[r2SCAN meta-GGA] Ba2Mn3ZnP4 in C222: V/N = 21 Å^3/atom
[r2SCAN meta-GGA] ThPd in Pnma: V/N = 24 Å^3/atom; vs experiment: volume 24.25 Å³/atom (diffraction)
[HSE06 hybrid DFT] Cr2OCl2 in Fddd: V/N = 19 Å^3/atom
[r2SCAN+D3] LiAlTe2 in R3m: V/N = 29 Å^3/atom
[r2SCAN meta-GGA] K2Pd3Se4 in Fmmm: V/N = 26 Å^3/atom
[r2SCAN meta-GGA] NaPdF4 in P21/c: V/N = 14 Å^3/atom
[r2SCAN meta-GGA] ScRhAl in Pnma: V/N = 17 Å^3/atom
[r2SCAN+rVV10] Cs2ZrCl6 in P-3m1: V/N = 30 Å^3/atom; vs experiment: Cs2ZrCl6 (Fm-3m): volume 31.31 Å³/atom (diffraction)